1. CaRb₂F₄ [I4/mmm]: GGA-PBEsol shear modulus (VRH average) 19.07 GPa, Young's modulus (Voigt–Reuss–Hill average) 49.23 GPa, elastic tensor component C11 84.78 GPa, elastic tensor component C12 13.28 GPa, elastic tensor component C13 20.79 GPa
2. PdCoSi [P4/nmm]: r2SCAN+rVV10 mean atomic volume 12.4 A^3/atom
3. Al₃NbTi₂ [P6̄m2]: GGA-PBEsol density of states within about 0.2 eV of the Fermi energy 1.102 states/eV per atom, orientationally averaged unscreened plasma frequency 4.247 eV, ωp (basal plane) 4.933 eV, Drude plasma energy ħω_p along the c axis 2.332 eV, ρ × λ (directional average) 9.134 10⁻¹⁶ Ω m², ρ0λ within the basal plane 7.022 10⁻¹⁶ Ω m²
4. CaAg4P2 [Cmmm], +1.6% biaxial strain in the (001) plane: HSE frequency of the lowest Γ-point optical mode (negative values denote imaginary frequencies) 60.93 cm⁻¹
5. VTaGe [P4/nmm]: r²SCAN density of states within about 0.2 eV of the Fermi energy 0.559 states/eV per atom, orientationally averaged unscreened plasma frequency 4.023 eV, ωp (basal plane) 4.065 eV, Drude plasma energy ħω_p along the c axis 3.936 eV, ρ × λ (directional average) 13.61 10⁻¹⁶ Ω m², ρ0λ within the basal plane 13.38 10⁻¹⁶ Ω m²
6. Al₃Cu₂CoCa₃Sr₃ [Cm], at 0.5 GPa: GGA-PBEsol (remark: without LO-TO splitting) highest Γ-point phonon frequency 308 cm⁻¹
7. InAlS2 [I4/mcm]: HSE bulk elastic modulus 38 GPa
8. CuAg₂Pt₃ [P3̄m1], -2% uniaxial strain along [11-20]: PET-MAD-S 1.6 (machine-learned potential) frequency of the lowest Γ-point optical mode (negative values denote imaginary frequencies) 28.00 cm⁻¹
9. SnHfSi₂O₈ [I4̄m2]: r²SCAN orientationally averaged effective hole mass (harmonic average) 2.274 m₀
10. SnPbTeSe [P2₁/m], +2.4% shear strain between [100] and [010]: PET-OMat-S (machine-learned potential) strain energy per atom 1.338 meV per atom, tangential stress 0.553 GPa
11. Ca6Se3S2 [C2/m]: HSE computed lowest direct band-gap energy E_dir 0.980 eV
12. CuPtLa₂C [P4/mmm]: r²SCAN density of states within about 0.2 eV of the Fermi energy 0.724 states/eV per atom, orientationally averaged unscreened plasma frequency 4.476 eV, ωp (basal plane) 3.839 eV, Drude plasma energy ħω_p along the c axis 5.533 eV, ρ × λ (directional average) 12.09 10⁻¹⁶ Ω m², ρ0λ within the basal plane 16.32 10⁻¹⁶ Ω m²
13. Ir₃Ru₂NiSc₆ [C2/m], +1% uniaxial strain along [010]: GGA-PBEsol (remark: without LO-TO splitting) highest Γ-point phonon frequency 291 cm⁻¹
14. Mg₆SeTe₅ [R3], +1% biaxial strain in the (10-10) plane: HSE cell parameter along the c axis 22.23 Å, mass per unit volume 3.646 g/cm^3, average nearest-neighbor distance 2.718 Å, smallest first-neighbour distance of tellurium 2.779 Å, maximum distance from Te to its first-shell neighbors 2.827 Å, strain perpendicular to the (101̄0) plane -0.949 %
15. Mg2ZnCd3Se4Te2 [Cm]: GGA-PBEsol longitudinal wave speed cL in a polycrystal 3.688 km/s, speed of sound (shear waves, polycrystal) 1.760 km/s, Debye temperature ΘD from the average sound velocity 192.8 K
16. BaIr2Ni [R3m]: r²SCAN mean atomic volume 22.6 A^3/atom
17. GaNi₂Zr₂ [Cmmm]: r²SCAN mass per unit volume 7.531 g/cm^3, average nearest-neighbor distance 2.532 Å, cell length a 3.906 Å, b lattice parameter 12.80 Å, cell parameter along the c axis 3.260 Å, average nearest-neighbor distance at the 13-coordinate Zr site 2.950 Å
18. Sc₂Sr₃O₆ [I4/mmm]: PET-MAD-S 1.6+D3(BJ) (machine-learned potential) frequency of the lowest Γ-point optical mode (negative values denote imaginary frequencies) 74.95 cm⁻¹
19. MoTi₂Zr [P4/mmm]: EAM (force field) (remark: doubtful: it relaxed to a cell whose proportions differ from the given one's by over 8%) mean atomic volume 17.8 A^3/atom
20. LiCN [Pmmn]: vdW-DF-cx mean atomic volume 11.8 A^3/atom [lab value: LiCN (Pnma): volume 17.69 Å³/atom (diffraction)]
21. MgCu [P4/mmm]: GGA-PBEsol ρ(300 K) 4.1 μΩ·cm
22. SnIn [P4/mmm]: HSE (remark: doubtful) average electron speed at the Fermi level 13.30 10⁵ m/s
23. W₂CaSrO₈ [I4̄]: B3LYP computed band-gap energy 6.14 eV
24. Pt₂Nb₃ [I4/mmm]: r²SCAN frequency of the lowest Γ-point optical mode (negative values denote imaginary frequencies) 72.36 cm⁻¹